Simulation summary

* Pb6SnS7 (space group R-3): PET-OMAD-S (machine-learned potential) (remark: without LO-TO splitting) highest-frequency Γ mode without LO–TO splitting 206 1/cm
* Cd5Se2Te3 (space group I-4m2): Stillinger-Weber (force field) (remark: without LO-TO splitting) highest-frequency Γ mode without LO–TO splitting 240 1/cm
* Ga2AlAs2Sb (space group Imm2): r2SCAN (remark: without LO-TO splitting) highest-frequency Γ mode without LO–TO splitting 362 1/cm
* Sn4SeSTe2 (space group P2/m): MACE-MPA-0 (machine-learned potential) (remark: without LO-TO splitting) highest-frequency Γ mode without LO–TO splitting 142 1/cm
* HfO2 (space group P42/nmc): PBE (remark: without LO-TO splitting) highest-frequency Γ mode without LO–TO splitting 660 1/cm; vs experiment: HfO2 (P21/c): highest zone-centre phonon 773 cm⁻¹ (Raman scattering)
* wurtzite SiGe, biaxial ε∥ = -1.2%, (11-20) plane: Tersoff (force field) (remark: without LO-TO splitting) highest-frequency Γ mode without LO–TO splitting 460 1/cm; vs experiment: Si0.5Ge0.5 (diamond-type random alloy, Fd-3m): highest zone-centre phonon 490 cm⁻¹ (film, 300 K, Raman scattering)
* InAlSb2 (space group P3m1): PBEsol (remark: without LO-TO splitting) highest-frequency Γ mode without LO–TO splitting 305 1/cm
* TiO2-II, +1% strain along [001], no Poisson relaxation: vdW-DF-C09 (remark: without LO-TO splitting) highest-frequency Γ mode without LO–TO splitting 807 1/cm; vs experiment: unstrained TiO2 (rutile, P42/mnm): highest zone-centre phonon 826 cm⁻¹ (Raman-active B2g mode)
* MgCdPI (space group P3m1), -1% biaxial strain in the (0001) plane: PBE+D3(BJ) (remark: without LO-TO splitting) highest-frequency Γ mode without LO–TO splitting 401 1/cm
* HfTeO4 (space group Cmmm): SevenNet-l3i5 (machine-learned potential) (remark: without LO-TO splitting) highest-frequency Γ mode without LO–TO splitting 650 1/cm
* Cs4SnO4 (space group C2/c): MACE-MPA-0 (machine-learned potential) (remark: without LO-TO splitting) highest-frequency Γ mode without LO–TO splitting 566 1/cm
* InGaSeTe (space group P-6m2): r2SCAN+rVV10 (remark: without LO-TO splitting) highest-frequency Γ mode without LO–TO splitting 282 1/cm